Calculated properties

At the PBEsol level, TiTaC2 in R-3m shows a density of states within about 0.2 eV of the Fermi level of 0.295 states/eV per atom and a mean Fermi velocity of 6.801 10⁵ m/s.
At the r2SCAN level, In3Ga in Cmmm, No. 65 (-4.5% equibiaxial strain in (100)) shows a density of states within about 0.2 eV of the Fermi level of 0.435 states/eV per atom, a mean Fermi velocity of 11.48 10⁵ m/s and a mean in-plane stress, positive in tension of -1.053 GPa.
According to PBEsol, Nb2CIn MAX phase has a density of states within about 0.2 eV of the Fermi level of 0.442 states/eV per atom.
Experiment gives PdMnSb (F-43m) an ordered moment of 3.95 μB (for Mn, XMCD sum rules). At the r2SCAN+rVV10 level, half-Heusler PdMnSb shows a density of states within about 0.2 eV of the Fermi level of 0.303 states/eV per atom, a mean Fermi velocity of 8.523 10⁵ m/s, a spin polarisation near the Fermi level of 35.48 % and a largest spin moment on one atom of 4.191 μB.
According to PBE, Pb2GaVO6 in P4/mmm, No. 123 (remark: doubtful) has a density of states within about 0.2 eV of the Fermi level of 0.045 states/eV per atom.
At the SCAN level, NiAgCu4 in Cm shows a density of states within about 0.2 eV of the Fermi level of 0.400 states/eV per atom.
At the PBE+U level, Li2NiCuO4 in P2/m, No. 10 shows a density of states within about 0.2 eV of the Fermi level of 0.141 states/eV per atom.
According to PBE, ZrNb2N3 in I4/mmm, No. 139 has a density of states within about 0.2 eV of the Fermi level of 0.430 states/eV per atom.
At the LDA level, NbWO4 in I-4m2, No. 119 (uniaxially strained by +0.75% along [100]) shows a density of states within about 0.2 eV of the Fermi level of 0.228 states/eV per atom, an energy relative to the unstrained cell of 1.395 meV/atom and a uniaxial stress, positive in tension of 5.649 GPa.
According to revPBE, CuNiCl4 in Cmmm (on the lattice of CuFeCl4) has a density of states within about 0.2 eV of the Fermi level of 0.476 states/eV per atom, a spin polarisation near the Fermi level of 89.73 % and a largest spin moment on one atom of 1.223 μB.
At the PBEsol level, KCu3MnS4 in P-43m, No. 215 (+0.75% equibiaxial strain in (001)) shows a density of states within about 0.2 eV of the Fermi level of 0.578 states/eV per atom, a spin polarisation near the Fermi level of 100 %, a largest spin moment on one atom of 2.569 μB, an energy relative to the unstrained cell of 0.205 meV/atom and a mean in-plane stress, positive in tension of 0.222 GPa.
At the PBE level, W3Mo2 in C2/m, No. 12 (+1% equibiaxial strain in (010)) shows a density of states within about 0.2 eV of the Fermi level of 0.532 states/eV per atom, an energy relative to the unstrained cell of 4.394 meV/atom and a mean in-plane stress, positive in tension of 4.607 GPa.
According to PBEsol, PbZnTe2 in R-3m, No. 166 (P = 2 GPa) has a density of states within about 0.2 eV of the Fermi level of 0.225 states/eV per atom and a mean Fermi velocity of 6.563 10⁵ m/s.
At the PBEsol level, WMoC in I-4m2, No. 119 (uniaxially strained by -1.6% along [110]) shows a density of states within about 0.2 eV of the Fermi level of 0.412 states/eV per atom, an energy relative to the unstrained cell of 4.629 meV/atom and a uniaxial stress, positive in tension of -7.566 GPa.
According to r2SCAN, PbNbO3 in Pm-3m, No. 221 (cell parameters taken from BaNbO3) has a density of states within about 0.2 eV of the Fermi level of 0.401 states/eV per atom.
At the PW91 level, TaSi3C2Ge2 in Pm, No. 6 (uniaxial [100] strain of +1.6%, laterally clamped) shows a density of states within about 0.2 eV of the Fermi level of 0.177 states/eV per atom.
At the PBEsol level, CdZn9 in Amm2, No. 38 (-1.5% equibiaxial strain in (001)) (remark: doubtful: the k-mesh, or the interpolation on it, may be too coarse) shows a density of states within about 0.2 eV of the Fermi level of 0.221 states/eV per atom.
At the LDA level, In2Cu in Fm-3m, No. 225 (uniaxially strained by +1.6% along [001]) shows a density of states within about 0.2 eV of the Fermi level of 0.327 states/eV per atom, a mean Fermi velocity of 12.85 10⁵ m/s, an energy relative to the unstrained cell of 1.690 meV/atom and a uniaxial stress, positive in tension of 1.692 GPa.
According to PBEsol, HfTiTa2N4 in P2/m has a density of states within about 0.2 eV of the Fermi level of 0.383 states/eV per atom.
According to PBEsol, Ta2W3CN4 in P-6m2, No. 187 (+2% equibiaxial strain in (11-20)) has a density of states within about 0.2 eV of the Fermi level of 0.401 states/eV per atom, an energy relative to the unstrained cell of 19.79 meV/atom and a mean in-plane stress, positive in tension of 14.90 GPa.
According to LDA, MoAlGe in P3_212, No. 153 has a density of states within about 0.2 eV of the Fermi level of 0.578 states/eV per atom.
At the r2SCAN level, VTaCSi in R3m shows a density of states within about 0.2 eV of the Fermi level of 0.884 states/eV per atom and a mean Fermi velocity of 3.557 10⁵ m/s.
At the PBEsol+SOC level, NbMoC2 in Pmm2, No. 25 (+0.5% equibiaxial strain in (001)) shows a density of states within about 0.2 eV of the Fermi level of 0.641 states/eV per atom and a mean Fermi velocity of 3.553 10⁵ m/s.
According to SCAN, YbScSi2 in Amm2, No. 38 (+0.75% equibiaxial strain in (100)) has a density of states within about 0.2 eV of the Fermi level of 0.536 states/eV per atom and a mean Fermi velocity of 3.659 10⁵ m/s.